Simulation summary

PBE+D3(BJ) predicts that tetradymite-type Sb2SeTe2 (space group R-3m) (-1.5% uniaxial strain along [11-20]) has a lattice parameter c of 29.49 Å, a crystal density of 6.499 g cm⁻³, a mean NN distance of 2.979 Å, a minimum distance from Te to its nearest neighbors of 2.977 Å, a first-shell Te bond distance (max.) of 2.986 Å and an average strain perpendicular to the loading direction of 0.488 %. When unstrained Sb2SeTe2 (rhombohedral tetradymite, R-3m) is measured, a = 4.178, c = 29.896 Å (300 K, hexagonal setting, powder XRD). GGA-PBEsol predicts that MgZnTe2 (space group P3m1) (remark: doubtful) has a lattice parameter c of 21.81 Å. r2SCAN+rVV10 gives MgGe2ZrO5 (space group P3m1) (+1.5% biaxial strain in the (0001) plane) (remark: doubtful) a lattice parameter c of 14.98 Å. GGA-PBEsol gives Ge₅Si₉ (space group R3m) (+1% isotropic strain within the (101̄0) plane) a lattice parameter c of 67.42 Å, a crystal density of 3.441 g cm⁻³, a mean NN distance of 2.383 Å, a minimum distance from Ge to its nearest neighbors of 2.394 Å, a first-shell Ge bond distance (max.) of 2.468 Å and a lattice strain perpendicular to the (101̄0) planes of -0.500 %. GGA-PBE gives LaNaO₆Ti₂ (space group I4̄2m) (+1.2% isotropic strain within the (100) plane) a lattice parameter c of 7.970 Å, a crystal density of 4.909 g cm⁻³, a mean NN distance of 2.086 Å, a minimum distance from Ti to its nearest neighbors of 1.968 Å, a first-shell Ti bond distance (max.) of 2.000 Å and a lattice strain perpendicular to the (100) planes of -0.903 %. r²SCAN gives As₃In₄P (space group R3m) (-2.4% [112̄0] uniaxial strain) a lattice parameter c of 42.16 Å, a crystal density of 5.401 g cm⁻³, a mean NN distance of 2.598 Å, a minimum distance from P to its nearest neighbors of 2.560 Å, a first-shell P bond distance (max.) of 2.598 Å and an average strain perpendicular to the loading direction of 0.646 %. GGA-PBE gives Ag₂BiNbO₆ (space group R3̄) (remark: doubtful) a lattice parameter c of 14.23 Å and a ⟨d⟩ from the Bi site to its 6 NNs of 2.158 Å. LDA gives Zr2GeSiO8 (space group I-4) (-3% uniaxial strain along [100]) a lattice parameter c of 10.49 Å, a crystal density of 5.809 g cm⁻³, a mean NN distance of 1.772 Å, a minimum distance from Zr to its nearest neighbors of 2.080 Å, a first-shell Zr bond distance (max.) of 2.315 Å and an average strain perpendicular to the loading direction of 1.036 %. GGA-PBEsol gives HfMnO₆Sr₂ (space group P4/mmm) (+4.5% [100] uniaxial strain) (remark: not the ground state) a lattice parameter c of 7.735 Å, a crystal density of 6.569 g cm⁻³, a mean NN distance of 2.092 Å, a minimum distance from O to its nearest neighbors of 1.821 Å, a first-shell O bond distance (max.) of 2.084 Å and an average strain perpendicular to the loading direction of -0.776 %. r²SCAN gives InPb₄Te₅ (space group I4/mmm) (-2% [100] uniaxial strain) a lattice parameter c of 32.53 Å, a crystal density of 7.765 g cm⁻³, a mean NN distance of 3.216 Å, a minimum distance from Pb to its nearest neighbors of 3.226 Å, a first-shell Pb bond distance (max.) of 3.283 Å and an average strain perpendicular to the loading direction of 0.627 %. GGA-PBEsol predicts that Cd₂SSe (space group P4̄m2) (+2% [100] uniaxial strain) has a lattice parameter c of 5.868 Å, a crystal density of 5.242 g cm⁻³, a mean NN distance of 2.564 Å, a minimum distance from Cd to its nearest neighbors of 2.541 Å, a first-shell Cd bond distance (max.) of 2.630 Å and an average strain perpendicular to the loading direction of -0.734 %. PBE+D3(BJ) gives 3R-MoSSe (-2% [112̄0] uniaxial strain) a lattice parameter c of 18.47 Å, a crystal density of 6.330 g cm⁻³, a mean NN distance of 2.434 Å, a minimum distance from S to its nearest neighbors of 2.392 Å, a first-shell S bond distance (max.) of 2.407 Å and an average strain perpendicular to the loading direction of 0.441 %. rev-vdW-DF2 predicts that B2NP (space group P-6m2) (remark: doubtful) has a lattice parameter c of 6.671 Å. GGA-PBE predicts that S₅SbTa (space group I4mm) (remark: doubtful) has a lattice parameter c of 13.86 Å. GGA-PBEsol gives SrAl4 (space group I4/mmm) (-0.8% biaxial strain in the (100) plane) a lattice parameter c of 11.11 Å, a crystal density of 3.002 g cm⁻³, a mean NN distance of 2.768 Å, a minimum distance from Sr to its nearest neighbors of 3.376 Å, a first-shell Sr bond distance (max.) of 3.570 Å and a lattice strain perpendicular to the (100) planes of 0.862 %. When unstrained SrAl4 (tetragonal, I4/mmm) is measured, c = 11.1 Å. When unstrained SrAl4 (I4/mmm) is measured, the density is 2.948 g/cm³ (X-ray density). GGA-PBEsol predicts that NiRu₅Ta₂Ti₂ (space group P4mm) (-1.2% [100] uniaxial strain) has a lattice parameter c of 14.85 Å, a crystal density of 11.93 g cm⁻³, a mean NN distance of 2.613 Å, a minimum distance from Ni to its nearest neighbors of 2.531 Å, a first-shell Ni bond distance (max.) of 3.122 Å and an average strain perpendicular to the loading direction of 0.403 %. GGA-PBEsol predicts that AlGaIn₂O₆ (space group R3) (+4.5% isotropic strain within the (101̄0) plane) has a lattice parameter c of 14.37 Å, a crystal density of 6.122 g cm⁻³, a mean NN distance of 1.989 Å, a minimum distance from Al to its nearest neighbors of 1.911 Å, a first-shell Al bond distance (max.) of 2.064 Å and a lattice strain perpendicular to the (101̄0) planes of -3.458 %. r²SCAN predicts that O₆Pb₂TiZr (space group I4mm) (remark: doubtful) has a lattice parameter c of 8.365 Å. GGA-PBE gives Ni8GeSi7 (space group Pm) (+1.5% uniaxial strain along [100]) (remark: doubtful) a lattice parameter c of 11.35 Å. GGA-PBE predicts that AlGa₄N₅ (space group I4̄m2) (+1.5% isotropic strain within the (100) plane) has a lattice parameter c of 22.90 Å, a crystal density of 5.290 g cm⁻³, a mean NN distance of 1.960 Å, a minimum distance from N to its nearest neighbors of 1.919 Å, a first-shell N bond distance (max.) of 1.996 Å and a lattice strain perpendicular to the (100) planes of -0.713 %. GGA-PBE predicts that N₆Nb₅ (space group P6₃/mcm) (-1.6% isotropic strain within the (101̄0) plane) has a lattice parameter c of 10.24 Å, a crystal density of 7.564 g cm⁻³, a mean NN distance of 2.131 Å, a minimum distance from Nb to its nearest neighbors of 2.116 Å, a first-shell Nb bond distance (max.) of 2.199 Å and a lattice strain perpendicular to the (101̄0) planes of 1.146 %. Experiment gives unstrained N6Nb5 (P63/mcm) a = 5.193, c = 10.38 Å (diffraction). GGA-PBEsol predicts that HgZnSSe (space group P3m1) (-1.2% biaxial strain in the (10-10) plane) has a lattice parameter c of 19.98 Å, a crystal density of 6.613 g cm⁻³, a mean NN distance of 2.446 Å, a minimum distance from Se to its nearest neighbors of 2.431 Å, a first-shell Se bond distance (max.) of 2.616 Å and a lattice strain perpendicular to the (101̄0) planes of 1.360 %. GGA-PBE predicts that Hf₈O₁₃ (space group R3̄) (+0.8% isotropic strain within the (101̄0) plane) has a lattice parameter c of 15.06 Å, a crystal density of 9.072 g cm⁻³, a mean NN distance of 2.090 Å, a minimum distance from Hf to its nearest neighbors of 2.000 Å, a first-shell Hf bond distance (max.) of 2.248 Å and a lattice strain perpendicular to the (101̄0) planes of -0.803 %. GGA-PBEsol predicts that Al₇Mo₆ (space group R3̄m) (+0.8% [112̄0] uniaxial strain) has a lattice parameter c of 26.26 Å, a crystal density of 6.631 g cm⁻³, a mean NN distance of 2.534 Å, a minimum distance from Al to its nearest neighbors of 2.472 Å, a first-shell Al bond distance (max.) of 2.982 Å and an average strain perpendicular to the loading direction of -0.177 %.